First-principles data

| Formula | Space group | Case | Functional | Remark | Result | experimental value |
|---|---|---|---|---|---|---|
| TaWNb2C4 | P3m1 | - | SOGGA | - | computed energy gap 0.0 eV | - |
| BaCuSe3Y | P21/m, no. 11 | - | r²SCAN | doubtful | mh* (harmonic average over directions) 0.921 m_0 | - |
| O8Rb2Se2Sr | R-3m, no. 166 | - | MS1 | - | computed energy gap 4.4 eV | - |
| C4Si3Ti | P-4m2, no. 115 | P = 4 GPa | GFN1-xTB (tight binding) | - | cell volume per atom 11 A^3/atom | - |
| NaO4TaTl2 | Cm, no. 8 | - | SevenNet-l3i5 (machine-learned potential) | - | enthalpy of formation -1.9 eV/atom | - |
| InGaS2 | P21/m | +0.8% biaxial strain in the (010) plane | LDA | - | cell volume per atom 26 A^3/atom | - |
| Hf2MnNi | Immm | - | r²SCAN | - | cell volume per atom 16 A^3/atom | - |
| ordered Cd0.8Hg0.2Se0.2Te0.8 | I-4, no. 82 | +2.4% strain along [110], no Poisson relaxation | HSE06 | - | lowest optical phonon frequency at Γ (imaginary shown as negative) 34.96 cm-1 | - |
| scheelite-type LuVO4 | I41/a | at 5 GPa | rev-vdW-DF2 | - | computed energy gap 2.5 eV | LuVO4 (I41/amd): optical gap 3.76 eV (at an unstated temperature, by optical absorption, on a single crystal) |
| AgAlZr | P-6m2, no. 187 | under uniaxial strain of -1.5% in the [0001] direction | SOGGA | - | near-Fermi-level density of states (DOS, window half-width ≈ 0.2 eV) 0.720 states/eV per atom; average vF 3.535 10⁵ m/s; energy difference ΔE with respect to the unstrained lattice 1.047 meV atom⁻¹; axial stress under uniaxial loading (tensile positive) -0.978 GPa | - |
| CaS2Sn | P4/nmm, no. 129 | P21/m starting geometry | PBEsol | - | a-axis length 4.029 Å; length of lattice vector c 11.45 Å; calculated density 3.985 g/cm3; mean NN distance 2.821 Å; minimum nearest-neighbour distance for Sn 2.849 Å | - |
| Cu2GeMgSe4 | I-4, no. 82 | - | HSE06 | - | computed energy gap 1.4 eV | - |
| CaIrSn | P4/nmm | at 6 GPa | MS-B86bl | - | cell volume per atom 22 A^3/atom | - |
| ordered GaSe0.5S0.5 | R3m, no. 160 | under uniaxial strain of +1% in the [1-100] direction | rVV10 | without LO-TO splitting | highest optical phonon frequency at Γ 321 cm-1 | unstrained GaSe0.5S0.5 (alloy, layered hexagonal, P63/mmc): highest zone-centre phonon 340 cm⁻¹ (Raman spectroscopy) |
| Sr4Cd | Pm-3m | - | PET-OMat-S (machine-learned potential) | - | cell volume per atom 53 A^3/atom | - |
| AgCuZn2 | I-4m2, no. 119 | - | BEEF-vdW | - | near-Fermi-level density of states (DOS, window half-width ≈ 0.2 eV) 0.238 states/eV per atom; average vF 12.52 10⁵ m/s; intraband plasma frequency ωp (isotropic average) 8.469 eV; unscreened plasma energy in the basal plane 9.089 eV; direction-averaged ρλ 9.264 10⁻¹⁶ Ω m²; product of resistivity and electron mean free path in the ab plane 8.242 10⁻¹⁶ Ω m² | - |
| CHf2N3Zr2 | Pmm2, no. 25 | - | PBEsol | - | cell volume per atom 12 A^3/atom | - |
| BGaS4Sr | P4/nbm, no. 125 | - | r²SCAN | - | lowest optical phonon frequency at Γ (imaginary shown as negative) 57.14 cm-1; relative permittivity εr (electronic contribution, averaged over directions) 4.524; orientationally averaged refractive index in the long-wavelength limit 2.127; extraordinary minus ordinary refractive index 0.213 | - |
| HfZrO4 | Cmmm | at 9 GPa | r²SCAN | - | computed direct gap Eg,dir 4.291 eV | - |
| Ca4O13Sc6 | I-43m, no. 217 | - | AM05 | - | computed energy gap 3.9 eV | - |
| SrSnS3 | C2/m | - | HSE06 | - | computed direct gap Eg,dir 1.539 eV | - |
| Bi2F8Mg | C2/m, no. 12 | - | HSE06 | - | computed direct gap Eg,dir 6.603 eV | - |
| GeSi5 | I-4m2, no. 119 | under uniaxial strain of -2% in the [110] direction | LDA | - | computed energy gap 0.2 eV | - |
| GaS3ScTeZn | P1, no. 1 | - | PBEsol | doubtful | conduction-band effective mass 1.20 m_0 | - |
| ordered In0.5Al0.25Ga0.25P0.5Sb0.5 | Cm, no. 8 | biaxially strained by -1.6% in the (010) plane | HSE06 | - | computed direct gap Eg,dir 1.264 eV; energy difference ΔE with respect to the unstrained lattice 5.689 meV atom⁻¹; avg. in-plane stress (+ = tension) -2.124 GPa | - |
| CGePb4 | Cm, no. 8 | - | mBEEF | - | computed energy gap 0.0 eV | - |
| ordered Cd0.5Mg0.5Se | P4/mmm, no. 123 | same cell size and shape as CdMgS2 | r²SCAN | - | lowest optical phonon frequency at Γ (imaginary shown as negative) 51.57 cm-1 | - |
| ordered AlW0.5Mo0.5 | Fm-3m, no. 225 | - | OFR2 | - | near-Fermi-level density of states (DOS, window half-width ≈ 0.2 eV) 1.214 states/eV per atom; average vF 4.430 10⁵ m/s | - |
| Cs2SiZn | Cmcm, no. 63 | - | HISS | - | cell volume per atom 38 A^3/atom | - |
| AlInTiY | P4mm, no. 99 | same cell size and shape as YScInAl | MS-B86bl | - | computed energy gap 0.0 eV | - |
| FeGa2Si | P63/mmc, no. 194 | biaxially strained by -2.4% in the (0001) plane | PET-OMat-S (machine-learned potential) | - | energy difference ΔE with respect to the unstrained lattice 17.11 meV atom⁻¹; avg. in-plane stress (+ = tension) -8.692 GPa | - |
| Mo2Nb | Cmcm, no. 63 | P = 6 GPa | r²SCAN | - | cell volume per atom 16 A^3/atom | - |